{"compound": "Cu4MgNb2Te8", "space_group": "#121", "method": "r²SCAN's bands fitted to HSE06's (with spin-orbit coupling)", "E_CBM − E_VBM of the bands used (HSE06+SOC) [eV]": 1.45}
{"compound": "PdGe2O6", "space_group": "#60", "method": "DFT-r2SCAN", "κ_lat along the a axis at 300 K from the phonon Boltzmann equation in r2SCAN [W/mK]": 22.63, "b-axis lattice thermal conductivity at 300 K from the Boltzmann transport equation with r2SCAN [W/mK]": 27.96, "κ_L along c at 300 K (r2SCAN-BTE) [W/mK]": 29.72, "r2SCAN BTE mean free path Λ_50 at 50% thermal conductivity accumulation at 300 K [nm]": 118.7, "isotopically pure average lattice thermal conductivity at 300 K (r2SCAN, BTE) [W/mK]": 27.69, "4ph scattering rate Γ_4ph normalised by the total rate for heat-carrying modes at 300 K (BTE with r2SCAN force constants) [%]": 1.7}
{"compound": "YRu3B2", "space_group": "P6/mmm", "method": "DFT-PBEsol", "net magnetization [Bohr magnetons per atom]": 0.00}
{"compound": "Te8S", "space_group": "C2", "method": "DFT-HSE06", "calculated direct band gap [eV]": 1.43, "density ρ [g/cm^3]": 5.37, "energy relative to competing phases [meV atom⁻¹]": 22}
{"compound": "ScC", "space_group": "Pmmn", "method": "DFT-r2SCAN", "electron-phonon resistivity at 300 K [μΩ-cm]": 81.2, "expt.": "ScC (cubic, Fm-3m): resistivity 274 μΩ cm"}
{"compound": "(010) CsNb3O8 surface", "space_group": "#63", "method": "DFT-r2SCAN", "surface energy per unit area [J/m2]": 0.29}
{"compound": "zinc diarsenide", "space_group": "#14", "method": "DFT-HSE06", "calculated direct band gap [eV]": 0.92, "expt.": "band gap 1.05 eV (monoclinic, exciton optical spectroscopy)"}
{"compound": "CuCrSnS3", "space_group": "#62", "method": "DFT-HSE06", "calculated bandgap energy [eV]": 0.98}
{"compound": "(111) yttrium tetraboride surface", "space_group": "#127", "method": "DFT-r2SCAN", "surface energy per unit area [J/m2]": 2.09}
{"compound": "NiAs-type magnesium telluride", "method": "DFT-r2SCAN", "density ρ [g/cm^3]": 4.79, "energy relative to competing phases [meV atom⁻¹]": 58, "cohesive energy [eV per atom]": 2.99, "expt.": "MgTe (phase not stated): cohesive energy 132 kcal/mol (four-coordinate structure); MgTe (wurtzite, P63mc): density 3.86 g/cm³ (calculated density)"}
{"compound": "Rh2InP", "space_group": "#59", "method": "DFT-PBEsol", "resistivity of a square wire of width 8 nm at 300 K [μΩ-cm]": 23.7}
{"compound": "(001) Ge5P12Se5 surface", "space_group": "#11", "method": "r²SCAN+rVV10", "surface energy per unit area [J/m2]": 0.13}